L12 Ni3Sn by LDA => mean Fermi speed 1.577 10⁵ m/s
AgSn3 in P-6m2 by GGA-PBEsol (remark: doubtful) => mean Fermi speed 9.978 10⁵ m/s
beta1-Ni3Si, under 6 GPa pressure by GGA-PBEsol => mean Fermi speed 1.691 10⁵ m/s, direction-averaged Drude plasma frequency 1.887 eV, product of resistivity and electron mean free path, averaged over directions 23.77 10⁻¹⁶ Ω m²
HfTaN2 in P-6m2, No. 187 by GGA-PBE (remark: doubtful) => mean Fermi speed 4.777 10⁵ m/s
Hf2CuAl in Fm-3m, No. 225 by GGA-PBEsol => mean Fermi speed 2.927 10⁵ m/s, direction-averaged Drude plasma frequency 2.539 eV, product of resistivity and electron mean free path, averaged over directions 28.95 10⁻¹⁶ Ω m²
L12 Ag3In by r²SCAN => mean Fermi speed 12.67 10⁵ m/s, direction-averaged Drude plasma frequency 8.577 eV, product of resistivity and electron mean free path, averaged over directions 9.121 10⁻¹⁶ Ω m²
PtAl3 in P-6m2, No. 187 by vdW-DF2 => mean Fermi speed 6.843 10⁵ m/s
W3Mo in P4/mmm, No. 123 by AM05 (remark: doubtful) => mean Fermi speed 6.237 10⁵ m/s
NbC in P6_3/mmc, No. 194, in the NbN lattice by GGA-PBEsol (remark: doubtful) => mean Fermi speed 4.437 10⁵ m/s
Ti2Cd in I4/mmm, No. 139 by LDA (remark: doubtful) => mean Fermi speed 2.581 10⁵ m/s
Ag2CuIn in I-4m2, No. 119 by GGA-PBE (remark: doubtful) => mean Fermi speed 12.26 10⁵ m/s
CrB-type YSi in Cmcm by r²SCAN (remark: doubtful) => mean Fermi speed 4.715 10⁵ m/s
TaAgCo2 in P4/mmm, No. 123, in the TaRuCo2 lattice by GGA-PBE => mean Fermi speed 2.724 10⁵ m/s, largest local magnetic moment (spin contribution) 0.000 μ_B
α-Ta2C in P-3m1, No. 164, uniaxial strain ∥ [0001]: +2% by GGA-PBEsol (remark: doubtful) => mean Fermi speed 3.905 10⁵ m/s, direction-averaged Drude plasma frequency 3.405 eV, ω_p (basal plane) 3.275 eV, intraband plasma frequency ω_p (E ∥ c) 3.652 eV
Ta2WIr in P4/mmm, No. 123 by GGA-PBE (remark: doubtful) => mean Fermi speed 4.320 10⁵ m/s
TiAl3-type TaGa3, in the TaAl3 lattice by GGA-PBE (remark: doubtful) => mean Fermi speed 3.627 10⁵ m/s
cubic ReO3 in Pm-3m by r²SCAN => mean Fermi speed 8.869 10⁵ m/s, direction-averaged Drude plasma frequency 5.891 eV, product of resistivity and electron mean free path, averaged over directions 12.85 10⁻¹⁶ Ω m²; vs experimental value: plasma energy 5.5 eV
hcp Sn by revPBE (remark: doubtful) => mean Fermi speed 12.53 10⁵ m/s
hcp Mg in P6_3/mmc, No. 194, biaxially strained by +0.5% in the (0001) plane by PBE+D3 (remark: doubtful) => mean Fermi speed 9.162 10⁵ m/s
L12 ScGa3 in Pm-3m by GGA-PBEsol (remark: doubtful) => mean Fermi speed 6.178 10⁵ m/s
hcp Cd in P6_3/mmc, No. 194 by r²SCAN (remark: doubtful) => mean Fermi speed 14.46 10⁵ m/s
AgCuPt in F-43m by r²SCAN (remark: doubtful) => mean Fermi speed 4.350 10⁵ m/s
L12 AuCu3 in Pm-3m, No. 221 by GGA-PBE (remark: doubtful) => mean Fermi speed 8.296 10⁵ m/s
L10 NiCu in P4/mmm, No. 123 by GGA-PBE => mean Fermi speed 2.703 10⁵ m/s